Computed values

orthorhombic perovskite NaMnF3 was studied in rev-vdW-DF2, where its K_0 equals 63 GPa. orthorhombic Cs2Cd3Te4 (space group Ibam) was studied in hybrid DFT (HSE06), where its average volume per atom equals 39.9 A^3/atom. When it is measured, the volume is 37.08 Å³/atom (diffraction). natrotantite (Na2Ta4O11) was studied in DFT (r2SCAN), where its unit-cell edge length a equals 6.212 Å and its unit-cell edge length c equals 36.685 Å. When it is measured, a = 6.208, c = 36.659 Å (hexagonal). TaCl4 (space group C2/m) was studied in rev-vdW-DF2, where its unit-cell edge length a equals 11.779 Å, its unit cell dimension b equals 6.771 Å, its unit-cell edge length c equals 8.207 Å and its unit cell parameter beta equals 131.75 deg. In experiments on it, a = 11.898, b = 6.775, c = 8.145 Å (diffraction cell quoted from ICSD 402406, on the paper's own axes). cubic Y2O3 was studied in B3LYP, where its calculated band gap equals 5.99 eV. Experiment gives it a band gap of 5.5 eV. kesterite Cu2ZnGeSe4 was studied in r²SCAN0, where its average volume per atom equals 21.7 A^3/atom. Experimentally, Cu2ZnGeSe4 (I-42m) has a volume of 21.73 Å³/atom (diffraction). LaNi12B6 (space group Cmc21) was studied in DFT-PBEsol, where its heat of formation equals -0.44 eV per atom. Within DFT (LDA), cubic Ti4Ni2O (space group Fd-3m) is found to have an average volume per atom of 12.1 A^3/atom. When it is measured, the volume is 12.98 Å³/atom (diffraction). Within BLYP, 1T-ZrSe2 (space group P-3m1) (remark: it relaxed far from the starting structure; the highest of several in any direction) is found to have a longitudinal-optical (LO) phonon frequency at the Brillouin zone center of 235 cm^-1. rock-salt EuSe (space group Fm-3m) was studied in DFT-PBEsol, where its m_spin(Eu) equals 6.71 Bohr magnetons. In the lab, EuSe (Fm-3m) shows an ordered moment of 6.96 μB (NaCl type, for Eu, extrapolated to 0 K). Within B3LYP, monoclinic P2Se5 (space group P21/c) (remark: it relaxed far from the starting structure) is found to have a calculated band gap of 2.96 eV. Within DFT (r2SCAN), monoclinic BaCuB2O5 (space group C2) is found to have an average volume per atom of 13.2 A^3/atom. Measurements on BaCuB2O5 (C2) find a volume of 13.04 Å³/atom (diffraction). Within RPA, orthorhombic GeS2 (space group Fdd2) (on the r2SCAN+rVV10 structure) is found to have a heat of formation of -0.42 eV per atom. Measurements on GeS2 (phase not stated) find a formation enthalpy of -125.4 kJ/mol (298 K). zincochromite (ZnCr2O4) was studied in SCAN, where its shear modulus (isotropic average) equals 81.6 GPa, its isotropic Young's modulus equals 216 GPa, its isotropic Poisson's ratio equals 0.326, its c11 equals 292 GPa, its c12 equals 164 GPa and its c13 equals 164 GPa. Within DD-RSH-CAM with spin-orbit coupling, orthorhombic Ba2BiInSe5 (space group Cmc21) (after r2SCAN+rVV10 structural relaxation) is found to have a calculated band gap of 1.91 eV. Experiment gives it an optical gap of 1.4 eV (powder, 298 K, diffuse reflectance). Within hybrid DFT (HSE06), orthorhombic CuSO4 (space group Pnma) (after r2SCAN+U structural relaxation) (remark: on the structure from r²SCAN+U) is found to have an electronic dielectric constant of 3.01.